Calculations on SrPdWO6 [P312] (at 300 K) with r²SCAN yield a lattice thermal conductivity (κl) along [100] of 5.4 W/mK, a lattice thermal conductivity κl in the b direction of 5.4 W/mK and a κL along c of 3.0 W/mK.

With r2SCAN+rVV10, we obtain for MgHgSn₂P₄ [I4̄] (at 600 K) a phonon thermal conductivity (κph) of 1.8 W/mK, a phonon thermal conductivity of the isotopically pure crystal of 1.8 W/mK, a lattice thermal conductivity at a crystallite size of 100 nm of 1.1 W/mK, a phononic thermal diffusivity of 1.1 mm²/s, a volumetric specific heat at constant volume of 1.61 MJ/(m³ K) and a heat-capacity-weighted anharmonic phonon linewidth as a percentage of frequency of 2.3.

Calculations on La3NiGaS7 [P63] (at 300 K) with r²SCAN yield a lattice thermal conductivity (κl) along [100] of 1.5 W/mK, a lattice thermal conductivity κl in the b direction of 1.5 W/mK and a κL along c of 2.4 W/mK.

With r²SCAN, we obtain for Sc₂(SeO₃)(SeO₄)(TeO₃) [P2₁/c] (at 300 K) a lattice thermal conductivity (κl) along [100] of 1.3 W/mK, a lattice thermal conductivity κl in the b direction of 1.1 W/mK and a κL along c of 0.89 W/mK.

With r²SCAN, we obtain for BiGaCr₂S₆ [P2₁/m] (at 300 K) a lattice thermal conductivity (κl) along [100] of 2.4 W/mK, a lattice thermal conductivity κl in the b direction of 14 W/mK and a κL along c of 2.9 W/mK.

Calculations on monoclinic Ba₂MgSi₂O₇ (at 300 K) with r²SCAN yield a lattice thermal conductivity (κl) along [100] of 4.2 W/mK, a lattice thermal conductivity κl in the b direction of 2.9 W/mK and a κL along c of 4.3 W/mK.

With r²SCAN, we obtain for GdGaO₃ [Pnma] (at 600 K) a lattice thermal conductivity (κl) along [100] of 3.2 W/mK, a lattice thermal conductivity κl in the b direction of 3.8 W/mK and a κL along c of 3.7 W/mK.

With r2SCAN+rVV10, we obtain for La₃Au₃Bi₄ [I4̄3d] (at 300 K) a phonon thermal conductivity (κph) of 1.6 W/mK, a phonon thermal conductivity of the isotopically pure crystal of 1.6 W/mK, a lattice thermal conductivity at a crystallite size of 100 nm of 0.98 W/mK, a phononic thermal diffusivity of 1.1 mm²/s, a volumetric specific heat at constant volume of 1.48 MJ/(m³ K) and a heat-capacity-weighted anharmonic phonon linewidth as a percentage of frequency of 1.4.

With r2SCAN+rVV10, we obtain for BaSrMgTe₃ [Pnma] (at 300 K) a lattice thermal conductivity (κl) along [100] of 0.83 W/mK, a lattice thermal conductivity κl in the b direction of 1.5 W/mK and a κL along c of 0.74 W/mK.

Calculations on BeGeAsP [Cc] (at 600 K) with r²SCAN yield a phonon thermal conductivity (κph) of 21 W/mK, a phonon thermal conductivity of the isotopically pure crystal of 22 W/mK, a lattice thermal conductivity at a crystallite size of 100 nm of 8.9 W/mK, a phononic thermal diffusivity of 10 mm²/s, a volumetric specific heat at constant volume of 2.11 MJ/(m³ K) and a heat-capacity-weighted anharmonic phonon linewidth as a percentage of frequency of 0.82.

Experimentally, NaCoO2 (R-3m) has a thermal conductivity of 37 W/(m K) (in the basal plane, 300 K). With r2SCAN+U, we obtain for O3-NaCoO₂ (at 300 K) a phonon thermal conductivity (κph) of 41 W/mK, a phonon thermal conductivity of the isotopically pure crystal of 41 W/mK, a lattice thermal conductivity at a crystallite size of 100 nm of 27 W/mK, a phononic thermal diffusivity of 13 mm²/s, a volumetric specific heat at constant volume of 3.24 MJ/(m³ K) and a heat-capacity-weighted anharmonic phonon linewidth as a percentage of frequency of 0.79.

With r2SCAN+U, we obtain for AlCrW₂O₈ [P2/c] (at 600 K) a phonon thermal conductivity (κph) of 4.6 W/mK, a phonon thermal conductivity of the isotopically pure crystal of 4.6 W/mK, a lattice thermal conductivity at a crystallite size of 100 nm of 3.6 W/mK, a phononic thermal diffusivity of 1.3 mm²/s, a volumetric specific heat at constant volume of 3.66 MJ/(m³ K) and a heat-capacity-weighted anharmonic phonon linewidth as a percentage of frequency of 2.9.

Calculations on Ti₅Ge₄ [Pnma] (at 600 K) with r²SCAN (remark: metallic, and in good metals electrons carry most of the heat; by PBEsol, their part is 6.9 W/(m K) at 300 K; the lattice part leaves out scattering by electrons, so may be too high) yield a phonon thermal conductivity (κph) of 2.8 W/mK, a phonon thermal conductivity of the isotopically pure crystal of 2.8 W/mK, a lattice thermal conductivity at a crystallite size of 100 nm of 2.3 W/mK, a phononic thermal diffusivity of 1.1 mm²/s, a volumetric specific heat at constant volume of 2.53 MJ/(m³ K) and a heat-capacity-weighted anharmonic phonon linewidth as a percentage of frequency of 1.3.

With r²SCAN, we obtain for Ba₂HfTiN₄ [P4mm] (at 300 K) a phonon thermal conductivity (κph) of 6.8 W/mK, a phonon thermal conductivity of the isotopically pure crystal of 6.8 W/mK, a lattice thermal conductivity at a crystallite size of 100 nm of 4.8 W/mK, a phononic thermal diffusivity of 3.4 mm²/s, a volumetric specific heat at constant volume of 1.98 MJ/(m³ K) and a heat-capacity-weighted anharmonic phonon linewidth as a percentage of frequency of 1.6.

Calculations on Hf₂ZrNi₄Bi₄ [I4̄2m] (at 600 K) with r²SCAN yield a lattice thermal conductivity (κl) along [100] of 3.5 W/mK, a lattice thermal conductivity κl in the b direction of 3.5 W/mK and a κL along c of 3.4 W/mK.

With r²SCAN, we obtain for Dy₂S₃ [Pnma] (at 300 K) a phonon thermal conductivity (κph) of 2.5 W/mK, a phonon thermal conductivity of the isotopically pure crystal of 2.5 W/mK, a lattice thermal conductivity at a crystallite size of 100 nm of 1.9 W/mK, a phononic thermal diffusivity of 1.4 mm²/s, a volumetric specific heat at constant volume of 1.79 MJ/(m³ K) and a heat-capacity-weighted anharmonic phonon linewidth as a percentage of frequency of 2.2.

With r²SCAN, we obtain for MgRuSbO6 [P42nm] (at 600 K) a phonon thermal conductivity (κph) of 9.3 W/mK, a phonon thermal conductivity of the isotopically pure crystal of 9.4 W/mK, a lattice thermal conductivity at a crystallite size of 100 nm of 6.2 W/mK, a phononic thermal diffusivity of 2.7 mm²/s, a volumetric specific heat at constant volume of 3.44 MJ/(m³ K) and a heat-capacity-weighted anharmonic phonon linewidth as a percentage of frequency of 2.3.

Calculations on CdCl₂ [R3̄m] (at 300 K) with r2SCAN+rVV10 yield a phonon thermal conductivity (κph) of 2.7 W/mK, a phonon thermal conductivity of the isotopically pure crystal of 2.7 W/mK, a lattice thermal conductivity at a crystallite size of 100 nm of 2.0 W/mK, a phononic thermal diffusivity of 1.7 mm²/s, a volumetric specific heat at constant volume of 1.60 MJ/(m³ K) and a heat-capacity-weighted anharmonic phonon linewidth as a percentage of frequency of 4.6.

With r²SCAN, we obtain for parsonsite (Pb₂UO₂(PO₄)₂) (at 300 K) a phonon thermal conductivity (κph) of 1.0 W/mK, a phonon thermal conductivity of the isotopically pure crystal of 1.0 W/mK, a lattice thermal conductivity at a crystallite size of 100 nm of 0.86 W/mK, a phononic thermal diffusivity of 0.53 mm²/s, a volumetric specific heat at constant volume of 1.90 MJ/(m³ K) and a heat-capacity-weighted anharmonic phonon linewidth as a percentage of frequency of 3.6.

Calculations on Cd4Te3Se [Pmm2] (at 300 K) with r2SCAN+rVV10 yield a lattice thermal conductivity (κl) along [100] of 4.0 W/mK, a lattice thermal conductivity κl in the b direction of 3.6 W/mK and a κL along c of 3.7 W/mK.

Calculations on Li₂BeSiO₄ [C222₁] (at 600 K) with r²SCAN yield a phonon thermal conductivity (κph) of 7.2 W/mK, a phonon thermal conductivity of the isotopically pure crystal of 7.2 W/mK, a lattice thermal conductivity at a crystallite size of 100 nm of 5.4 W/mK, a phononic thermal diffusivity of 1.8 mm²/s, a volumetric specific heat at constant volume of 3.97 MJ/(m³ K) and a heat-capacity-weighted anharmonic phonon linewidth as a percentage of frequency of 4.2.

With r²SCAN, we obtain for CaMg₂F₆ [C2/m] (at 600 K) a lattice thermal conductivity (κl) along [100] of 2.4 W/mK, a lattice thermal conductivity κl in the b direction of 3.5 W/mK and a κL along c of 2.4 W/mK.

With r2SCAN+rVV10, we obtain for Ag₂CuPTe₄ [I4̄] (at 300 K) a lattice thermal conductivity (κl) along [100] of 0.52 W/mK, a lattice thermal conductivity κl in the b direction of 0.52 W/mK and a κL along c of 0.52 W/mK.

With r2SCAN+U, we obtain for β-LiFePO₄ (at 600 K) a phonon thermal conductivity (κph) of 3.4 W/mK, a phonon thermal conductivity of the isotopically pure crystal of 3.4 W/mK, a lattice thermal conductivity at a crystallite size of 100 nm of 3.0 W/mK, a phononic thermal diffusivity of 0.95 mm²/s, a volumetric specific heat at constant volume of 3.60 MJ/(m³ K) and a heat-capacity-weighted anharmonic phonon linewidth as a percentage of frequency of 7.6.

Calculations on Ca₄GeSe₅ [I4] (at 300 K) with r2SCAN+rVV10 yield a lattice thermal conductivity (κl) along [100] of 2.4 W/mK, a lattice thermal conductivity κl in the b direction of 2.4 W/mK and a κL along c of 2.5 W/mK.

Calculations on La2TeO6 [P212121] (at 600 K) with r²SCAN yield a phonon thermal conductivity (κph) of 1.7 W/mK, a phonon thermal conductivity of the isotopically pure crystal of 1.7 W/mK, a lattice thermal conductivity at a crystallite size of 100 nm of 1.4 W/mK, a phononic thermal diffusivity of 0.67 mm²/s, a volumetric specific heat at constant volume of 2.55 MJ/(m³ K) and a heat-capacity-weighted anharmonic phonon linewidth as a percentage of frequency of 3.9.

Calculations on Mg₂GeO₄ [Imma] (at 600 K) with r²SCAN yield a lattice thermal conductivity (κl) along [100] of 8.2 W/mK, a lattice thermal conductivity κl in the b direction of 10 W/mK and a κL along c of 9.1 W/mK.

With r²SCAN, we obtain for CuGaSiSe₄ [I4̄] (at 300 K) a lattice thermal conductivity (κl) along [100] of 6.3 W/mK, a lattice thermal conductivity κl in the b direction of 6.3 W/mK and a κL along c of 8.9 W/mK.

With r²SCAN, we obtain for SrAl₂(P₂O₇)₂ [P1̄] (at 600 K) a lattice thermal conductivity (κl) along [100] of 2.9 W/mK, a lattice thermal conductivity κl in the b direction of 2.8 W/mK and a κL along c of 1.9 W/mK.

With r²SCAN, we obtain for ZrMo2O8 [C2/c] (at 600 K) a phonon thermal conductivity (κph) of 1.5 W/mK, a phonon thermal conductivity of the isotopically pure crystal of 1.5 W/mK, a lattice thermal conductivity at a crystallite size of 100 nm of 1.5 W/mK, a phononic thermal diffusivity of 0.53 mm²/s, a volumetric specific heat at constant volume of 2.86 MJ/(m³ K) and a heat-capacity-weighted anharmonic phonon linewidth as a percentage of frequency of 6.8.

Calculations on V9S8 [P1] (at 300 K) with r²SCAN yield a phonon thermal conductivity (κph) of 8.3 W/mK, a phonon thermal conductivity of the isotopically pure crystal of 8.3 W/mK, a lattice thermal conductivity at a crystallite size of 100 nm of 4.7 W/mK, a phononic thermal diffusivity of 3.7 mm²/s, a volumetric specific heat at constant volume of 2.21 MJ/(m³ K) and a heat-capacity-weighted anharmonic phonon linewidth as a percentage of frequency of 0.65.

With r²SCAN, we obtain for Ba2Ag(PO4)2 [C2/m] (at 300 K) a lattice thermal conductivity (κl) along [100] of 3.2 W/mK, a lattice thermal conductivity κl in the b direction of 3.2 W/mK and a κL along c of 2.5 W/mK.